| Formula | Space group | System | observed | Theory | Remark | Result |
|---|---|---|---|---|---|---|
| Ca and Ti co-doped wurtzite AlN (8.33% and 8.33% of cation sites, respectively) | - | (0001) film at -2% biaxial strain, one quasi-random Al40Ca4Ti4N48 cell | - | DFT (PBEsol) | not checked against measurements | lattice parameter a 3.123 angstrom; c-axis lattice parameter 5.101 angstrom |
| L10 PdCd | - | - | a = 3.028, c = 3.631 Å (diffraction) | RPBE | - | lattice parameter a 3.1013 angstrom; c-axis lattice parameter 3.7606 angstrom |
| AlN:Hf with compensating cation vacancies, layered hexagonal with the layers fixed flat, cation-site fractions 18.8% Hf and 6.25% vacant | - | stress-free, one quasi-random Al36Hf9N48 cell | - | r2SCAN meta-GGA | not checked against measurements | lattice parameter a 3.381 angstrom; c-axis lattice parameter 4.285 angstrom |
| Pca2₁ ZrO2 with 3.12% C on the cation sites | - | stress-free, one quasi-random Zr31CO64 cell | - | r2SCAN meta-GGA | not checked against measurements | lattice parameter a 5.286 angstrom; unit-cell parameter b 5.078 angstrom; c-axis lattice parameter 5.099 angstrom |
| a (111) superlattice of perovskite SrTiO3 and CaTiO3 | - | 3 and 1 cation planes in turn, stress-free, space group P1, pseudocubic axes a ≤ b ≤ c | - | r²SCAN+rVV10 | not checked against measurements | lattice parameter a 3.880 angstrom; b lattice parameter 3.881 angstrom; c-axis lattice constant 3.881 angstrom; volume per f.u. 58.45 Å^3; mean interoctahedral B–X–B bond angle 166.4 °; maximum deviation from 90° of the angles between lattice vectors 0.1 ° |
| CaNi2P2 | #139 | - | a = 3.916, c = 9.363 Å | DFT (PBEsol) | - | lattice parameter a 3.8613 angstrom; c-axis lattice parameter 9.2613 angstrom |
| rutile-structured TiO2 | - | (101) film at -1% biaxial strain, space group P21/c, the ideal rutile cell's axes | - | DFT (PBEsol) | not checked against measurements | lattice parameter a 4.570 angstrom; b lattice parameter 4.547 angstrom; c-axis lattice constant 2.946 angstrom; volume per f.u. 30.61 Å^3; maximum deviation from 90° of the angles between lattice vectors 0.9 ° |
| Zn and Zr co-doped wurtzite GaN (8.33% and 8.33% of cation sites, respectively) | - | stress-free, one quasi-random Ga40Zn4Zr4N48 cell | - | r2SCAN meta-GGA | not checked against measurements | lattice parameter a 3.231 angstrom; c-axis lattice parameter 5.206 angstrom |
| B1-phase AlN with In occupying 41.7% of cation sites | - | stress-free, one quasi-random Al28In20N48 cell | - | r²SCAN+rVV10 | not checked against measurements | lattice parameter a 4.343 angstrom |
| polar orthorhombic (Pca21) ZrO2 with Sr on 3.12% of the cation sites and compensating vacancies on 1.56% of the O sites | - | (111) film at +2% biaxial strain, one quasi-random Zr31SrO63 cell | - | DFT-LDA | not checked against measurements | lattice parameter a 5.262 angstrom; unit-cell parameter b 5.063 angstrom; c-axis lattice parameter 5.085 angstrom |
| B and La co-doped wurtzite AlN (12.5% and 12.5% of cation sites, respectively) | - | stress-free, one quasi-random Al36B6La6N48 cell | - | r2SCAN meta-GGA | not checked against measurements | lattice parameter a 3.212 angstrom; c-axis lattice parameter 5.049 angstrom |
| wurtzite ZnO with 50% Cd on the cation sublattice | - | stress-free, one quasi-random Zn24Cd24O48 cell | - | r2SCAN meta-GGA | not checked against measurements | lattice parameter a 3.430 angstrom; c-axis lattice parameter 5.430 angstrom |
| ZB AlN containing 16.7% scandium (cation basis) | - | stress-free, one quasi-random Al40Sc8N48 cell | - | r²SCAN+rVV10 | - | lattice parameter a 4.448 angstrom |
| ZrAuGa | #187 | - | - | r2SCAN meta-GGA | - | lattice parameter a 4.344 angstrom; c-axis lattice parameter 6.795 angstrom |
| Pca2₁ Hf0.5Zr0.5O2 with 6.25% Ce on the cation sites | - | (111) film at +1% biaxial strain, one quasi-random Hf15Zr15Ce2O64 cell | - | r2SCAN meta-GGA | not checked against measurements | lattice parameter a 5.307 angstrom; unit-cell parameter b 5.103 angstrom; c-axis lattice parameter 5.125 angstrom |
| wurtzite Al0.75Sc0.25N with La on 8.33% of the cation sites | - | (0001) film at +3% biaxial strain, one quasi-random Al32Sc12La4N48 cell | - | r2SCAN meta-GGA | not checked against measurements | lattice parameter a 3.395 angstrom; c-axis lattice parameter 4.942 angstrom |
| polar orthorhombic (Pca21) HfO2 with V on 3.12% of the cation sites and N on 1.56% of the anion sites | - | stress-free, one quasi-random Hf31VO63N cell | - | HSE06 hybrid DFT | not checked against measurements | lattice parameter a 5.255 angstrom; unit-cell parameter b 5.025 angstrom; c-axis lattice parameter 5.058 angstrom |
| Pca2₁ ZrO2 with Al on 12.5% and Ta on 12.5% of the cation sites | - | stress-free, one quasi-random Zr24Al4Ta4O64 cell | - | r2SCAN meta-GGA | not checked against measurements | lattice parameter a 5.340 angstrom; unit-cell parameter b 4.984 angstrom; c-axis lattice parameter 5.056 angstrom |
| rutile TiO2 with 2 Y for Ti and 1 O vacancy in 8 formula units | - | lowest arrangement found, (110) film at 0% biaxial strain, space group Imm2, the ideal rutile cell's axes a ≤ b | - | DFT (PBEsol) | not checked against measurements; for one orientation of the dopants | lattice parameter a 4.757 angstrom; b lattice parameter 4.757 angstrom; c-axis lattice constant 3.126 angstrom; volume per f.u. 35.16 Å^3; maximum deviation from 90° of the angles between lattice vectors 6.3 ° |
| LiB | #194 | - | - | r2SCAN meta-GGA | the lattice has imaginary phonons at 295 K in one or more functionals | lattice parameter a 4.023 angstrom; c-axis lattice parameter 3.100 angstrom |
| RP Ca2ZrO4 | - | stress-free, space group Pbca, the ideal Ruddlesden-Popper cell's axes a ≤ b | - | r²SCAN+rVV10 | - | lattice parameter a 4.050 angstrom; b lattice parameter 4.050 angstrom; c-axis lattice constant 11.768 angstrom; volume per f.u. 96.50 Å^3 |
| rutile TiO2 with 1 Sn for Ti in 8 formula units | - | (101) film clamped to the lattice of SnO2, space group P1, the ideal rutile cell's axes | - | r²SCAN+rVV10 | not checked against measurements; for one orientation of the dopants | lattice parameter a 4.746 angstrom; b lattice parameter 4.747 angstrom; c-axis lattice constant 2.963 angstrom; volume per f.u. 33.33 Å^3; maximum deviation from 90° of the angles between lattice vectors 3.0 ° |
| wurtzite ZnO with Hf on 2.08% of the cation sites and compensating vacancies on 2.08% of the cation sites | - | stress-free, one quasi-random Zn46HfO48 cell | - | DFT (PBEsol) | not checked against measurements | lattice parameter a 3.242 angstrom; c-axis lattice parameter 5.202 angstrom |
| GaN in the flat-layer P6_3/mmc-type hexagonal structure (planarity imposed), 8.33% of cation sites occupied by Sc | - | clamped to the wurtzite phase's (0001) plane at -3% biaxial strain, one quasi-random Ga44Sc4N48 cell | - | DFT (PBEsol) | not checked against measurements | lattice parameter a 3.114 angstrom; c-axis lattice parameter 5.863 angstrom |
| Pca2₁ ZrO2 with 6.25% Sn on the cation sites | - | stress-free, one quasi-random Zr30Sn2O64 cell | - | r²SCAN+rVV10 | not checked against measurements | lattice parameter a 5.275 angstrom; unit-cell parameter b 5.057 angstrom; c-axis lattice parameter 5.083 angstrom |
| In2Bi | #194 | - | a = 5.496, c = 6.579 Å (C7) | r2SCAN meta-GGA | without dispersion, so weakly bound layers or chains may lie too far apart | lattice parameter a 5.515 angstrom; c-axis lattice parameter 6.597 angstrom |
| LiPdIn2 | #225 | - | - | DFT (PBEsol) | - | lattice parameter a 6.5133 angstrom |
| Li and Ta co-doped wurtzite GaN (12.5% and 12.5% of cation sites, respectively) | - | stress-free, one quasi-random Ga36Li6Ta6N48 cell | - | HSE06 hybrid DFT | not checked against measurements | lattice parameter a 3.256 angstrom; c-axis lattice parameter 5.103 angstrom |
| wurtzite ZnO with 25% Sr on the cation sublattice | - | stress-free, one quasi-random Zn36Sr12O48 cell | - | DFT (PBEsol) | not checked against measurements | lattice parameter a 3.401 angstrom; c-axis lattice parameter 5.361 angstrom |
| anatase TiO2 with 1 Sc for Ti and 1 V for Ti in 16 formula units | - | lowest arrangement found, stress-free, space group P1, the ideal anatase cell's axes a ≤ b | - | DFT-LDA | not checked against measurements | lattice parameter a 3.748 angstrom; b lattice parameter 3.761 angstrom; c-axis lattice constant 9.456 angstrom; volume per f.u. 33.32 Å^3; maximum deviation from 90° of the angles between lattice vectors 0.4 ° |
| zinc blende AlN with Si on 12.5% of the cation sites and compensating vacancies on 4.17% of the cation sites | - | stress-free, one quasi-random Al40Si6N48 cell | - | r²SCAN+rVV10 | not checked against measurements | lattice parameter a 4.341 angstrom |
| NiAs-type NiBi | P63/mmc | - | a = 4.07, c = 5.33 Å (anti-NiAs type, 298 K) | r2SCAN meta-GGA | - | lattice parameter a 4.117 angstrom; c-axis lattice parameter 5.241 angstrom |